YRhGe2 (Immm, No. 71) by DFT (r2SCAN) -> G 55 GPa, Young's modulus 143 GPa
TeSe3O (P1, No. 1) by hybrid DFT (HSE06) -> computed E_gap 1.85 eV
Pb2Te3(20-1) (C2/c, No. 15) by r2SCAN+rVV10 -> E_surf 0.41 J/m2
barium zincate (BaZnO2) (P3_121, No. 152) by hybrid DFT (HSE06) -> HSE06 Fermi surface complexity factor for electrons 1, m_e* (HSE06, lightest direction) 0.37 mₑ, HSE06 conduction-band effective mass in the heavy-mass direction 0.41 mₑ, min[E_CB2(k) − E_CB1(k)] for k near the CBM (HSE06) 1.47 eV, assured electron complexity factor (HSE06) 1, assured electron density-of-states effective mass (HSE06) 0.39 mₑ
Sr2CdP2 (Cmc2_1, No. 36) by r2SCAN with independent particles and HSE06's gap, at long wavelengths -> Δn(ω→0) in the IPA 0.031, static refractive index in the independent-particle approximation 2.83
chalcopyrite CuGaTe2 (I-42d), temperature: 300 by Boltzmann equation in r2SCAN -> isotropic average of the lattice thermal conductivity tensor at 300 K (Boltzmann transport, r2SCAN meta-GGA) 11.83 W m-1 K-1, lowest principal lattice thermal conductivity at 300 K from the phonon Boltzmann equation with r2SCAN force constants 11.83 W m-1 K-1, anisotropy factor κ_lat(max)/κ_lat(min) at T = 300 K from the BTE with the r2SCAN meta-GGA 1.00, mean fractional phonon linewidth at T = 300 K from r²SCAN Boltzmann transport calculations 1.00 %, fraction of the phonon thermal conductivity carried by interband tunneling at 300 K (r2SCAN BTE) 1.26 % [experimental value: thermal conductivity = 6.7 W/(m K) (300 K, less the electrons' part, lattice part)]
Ga2Al4O9 (C2/m) by DD-r2SCANH with spin-orbit coupling -> computed E_gap 7.35 eV
Al2GeSe (Pna2_1, No. 33) by hybrid DFT (HSE06) -> computed lowest direct bandgap 2.15 eV
Al2SiTe (I-42d, No. 122) by AMSET without the carriers' screening of phonons (r2SCAN's bands fitted to HSE06's, with spin-orbit coupling) -> POP share of the total electron scattering rate at 600 K (pure crystal) 89 %, ratio of the maximum n-type power factor along the best axis to the worst-axis power factor at the same carrier concentration (AMSET, 600 K) 2.1, maximum n-type power factor along the best axis at 600 K (AMSET) 32.8 μW/(cm K²), AMSET n-type conductivity at 600 K for n = 10¹⁹ cm⁻³ 90 S/cm, AMSET carrier mobility at an n-type doping level of 10¹⁹ cm⁻³ and T = 600 K 56 cm²/Vs
ZnMnO3 (R-3), (0001) surface by DFT (r2SCAN) -> E_surf 0.65 J/m2
Tm3InN (Pm-3m) by r2SCAN+rVV10 -> K_0 105 GPa
NiSc7Br12 (R-3), temperature: 300 by Boltzmann equation in the hybrid HSE06 -> average phonon linewidth-to-frequency ratio at 300 K from the Boltzmann transport equation with HSE06 3.32 %, coherence (tunnelling) conductivity normalised to total κ_L at 300 K (HSE06 + BTE) 17.55 %
Na3Nb12O31 (Pm, No. 6) by DFT (r2SCAN) -> E_f -2.79 eV/atom
Li4Sr3Ge2N6 (C2/m) by r2SCAN, at 300 K with vibrations -> vibrationally corrected r²SCAN volume at 300 K 13.14 Å^3/atom [experimental value: volume = 12.94 Å³/atom (diffraction)]
Sr4Pd3Hg (Pmm2) by Ziman's formula (on r2SCAN's electron-phonon coupling, with PBEsol's spin-orbit correction) -> (1/ρ)(dρ/dT) of the phonon-limited resistivity at 300 K in r2SCAN with any SOC correction 0.341 % per K
NaPd2In4 (P4/mmm, No. 123) by DFT (r2SCAN) -> electrical resistivity of a square nanowire 8 nm wide at 300 K (r2SCAN, with any SOC correction) 24.3 micro-ohm cm, Drude relaxation time at 300 K (r2SCAN, with any spin-orbit correction) 9.1 fs, resistivity due to phonon scattering at 77 K, calculated with Ziman's formula 2.74 micro-ohm cm, plasma frequency (r2SCAN, with any SOC correction) 6.53 eV, (1/ρ)(dρ/dT) of the phonon-limited resistivity at 300 K in r2SCAN with any SOC correction 0.342 % per K, resistivity along the most resistive direction divided by that along the least resistive (r²SCAN, any spin-orbit correction included) 1.43